tetragonal Al8 Ni1 Pt3 Ru4 (I4/mmm) by SevenNet-l3i5 (machine-learned potential) => G_Hill 41.37 GPa, VRH Young's modulus 115.4 GPa, frequency of the highest optical mode at Γ in the computed cell 442.6 1/cm, E_mix (ref. RuPtAl₂ and RuNiAl₂, both P4/mmm) 1.841 meV atom⁻¹, Poisson's ratio (Voigt–Reuss–Hill average) 0.395, vL (polycrystal) 4.976 km s⁻¹
monoclinic Al7 Y3 Zn4 (C2/m) by r2SCAN+SOC => density of states N(E) averaged over approximately EF ± 0.4 eV 0.342 states/eV per atom
alpha-lithium oxide, point defect Sb_Li, on 1 of 16 sublattice sites by B3LYP => calculated largest energy gap near the Fermi level 2.868 eV, calculated highest occupied to lowest unoccupied eigenvalue gap 2.868 eV [measured: undoped Li2O (Fm-3m): band gap = 8.0 eV]
tetragonal Cu4 O4 Sc2 Se1 Te3 Y2 (I4mm) by GGA-PBEsol => ΔHf -1.83 eV per atom
Li2HgSiSe4 (I-42m), (100) surface, 11.4 Å film by LDA (remark: doubtful: it includes the strain energy of another functional's geometry) => surface energy per unit area 0.60 J m-2
orthorhombic Cr1 Ti5 (Cmmm), (100) slab, film thickness 8.9 Å by GGA-PBEsol => surface energy per unit area 2.02 J m-2
monoclinic N5 Nb2 Zr3 (C2/m), neutral point defect Hᵢ, simulation box of 30 atoms by GGA-PBEsol => density of states N(E) averaged over approximately EF ± 0.4 eV 0.320 states/eV per atom
γ-Nb₄N₃ (I4/mmm) by r²SCAN => density of states N(E) averaged over approximately EF ± 0.4 eV 0.373 states/eV per atom
tetragonal Cd1 Co1 O1 S1 (P4/nmm), (100) slab, film thickness 11.2 Å by HISS (remark: doubtful: this k-mesh is coarse for a metal) => work function 4.43 eV
Bi4Ta2O11 (P-1) by BLYP (remark: doubtful: it includes the strain energy of another functional's geometry) => ΔHf -2.02 eV per atom
tetragonal Al4 Co1 Ni2 Pt1 (I4/mmm), neutral point defect Co_Pt, 32-atom supercell, referenced to the pure elements by SCAN (remark: doubtful: it includes the strain energy of another functional's geometry) => formation energy E_f 1.34 eV
tetragonal Cu1 Ni1 Si2 Y1 (I4̄m2) by HSE => calculated energy gap 0.00 eV
antifluorite dimagnesium carbide, point defect Y_Mg, on 1 of 32 sublattice sites by r2SCANh => calculated highest occupied to lowest unoccupied eigenvalue gap 0.000 eV
orthorhombic Nb2 O8 Ru1 W1 (Cmmm), (010) slab, film thickness 6.9 Å by HSE (remark: doubtful: it includes the strain energy of another functional's geometry) => surface energy per unit area 1.17 J m-2
Ta2Nb2CN3 (P-3m1) by SOGGA => density of states N(E) averaged over approximately EF ± 0.4 eV 0.360 states/eV per atom, G_Hill 154.7 GPa, VRH Young's modulus 401.3 GPa, elastic stiffness c11 509.8 GPa, elastic stiffness c12 173.9 GPa, elastic stiffness c13 276.6 GPa
tetragonal Ca1 Cu1 Ge2 Pt1 (I4̄m2), (100) slab, film thickness 8.4 Å by r2SCAN+SOC => calculated energy gap 0.00 eV
monoclinic Hf2 N3 Sc2 (C2/m), (001) slab, film thickness 10.8 Å by r2SCAN+SOC (remark: doubtful: it includes the strain energy of another functional's geometry) => surface energy per unit area 1.77 J m-2
tetragonal N4 Ti1 Zr3 (I4/mmm), (100) slab, film thickness 6.7 Å by HSE (remark: doubtful) => density of states N(E) averaged over approximately EF ± 0.2 eV 0.331 states/eV per atom
monoclinic Co3 Ta1 W1 (Cc) by PET-OMat-S (machine-learned potential) => average volume per atom 13.0 Å^3/atom
tetragonal Cl2 Cr1 F4 La1 (I4/mmm) by GGA-PBEsol => magnetic moment per atom 0.38 Bohr magnetons per atom
orthorhombic Fe1 In5 Y1 (Pmmm), point defect Zr_Y, on 1 of 4 sublattice sites by TASK => density of states N(E) averaged over approximately EF ± 0.4 eV 0.342 states/eV per atom, total magnetization of the cell 0.001 μ_B, highest spin magnetic moment among all atomic sites 2.661 μ_B
monoclinic Al3 As5 B2 (Cm), point defect P_As (next to 2 Al and 2 B), on 1 of 25 sublattice sites by HSE => calculated largest energy gap near the Fermi level 1.368 eV, calculated highest occupied to lowest unoccupied eigenvalue gap 1.368 eV
monoclinic Lu1 O8 Sc1 Ta2 (P2) by r²SCAN => calculated energy gap 4.60 eV
tetragonal Bi4 Cd4 Sc3 Zr1 (I4̄2m) by GGA-PBEsol => ΔHf -0.35 eV per atom
WPt5Cu4 (P4/mmm), (101) surface, 10.9 Å film by GGA-PBEsol => surface energy per unit area 2.32 J m-2
trigonal Ge1 Sb2 Zr6 (P31m), neutral point defect Zr_Sb, simulation box of 27 atoms by r2SCAN+SOC => density of states N(E) averaged over approximately EF ± 0.4 eV 0.660 states/eV per atom
kesterite copper zinc germanium sulfide, point defect Ga_Zn, on 1 of 4 sublattice sites by GGA-PBEsol => substitutional energy 0.97 eV
Al2MoO6 (P42/mnm) by PET-MAD-S 1.6 (machine-learned potential) => G_Hill 139.0 GPa, VRH Young's modulus 346.1 GPa, elastic stiffness c11 320.4 GPa, elastic stiffness c12 180.7 GPa, elastic stiffness c13 140.4 GPa, elastic stiffness c33 487.0 GPa
KAsF6 (C2/m), (010) surface, 11.5 Å film by HSE => calculated Eg^dir 8.348 eV
tetragonal Co2 In1 U2 (P4/mbm), point defect Y_U, on 1 of 12 sublattice sites by LDA+SOC => density of states N(E) averaged over approximately EF ± 0.4 eV 1.756 states/eV per atom
monoclinic La3 O9 Sc1 Y2 (Cm), point defect Ti_Y (site 2 of 2), on 1 of 4 sublattice sites by GGA-PBEsol => cell parameter a 18.56 Å, length of lattice vector b 3.889 Å, c 5.927 Å, volume change per atom -1.661 %
trigonal Bi2 Pd1 Sn3 Sr3 (P31m), neutral point defect Sn_Bi, 27-atom supercell, referenced to the pure elements by HSE (remark: doubtful: it includes the strain energy of another functional's geometry) => formation energy E_f 0.33 eV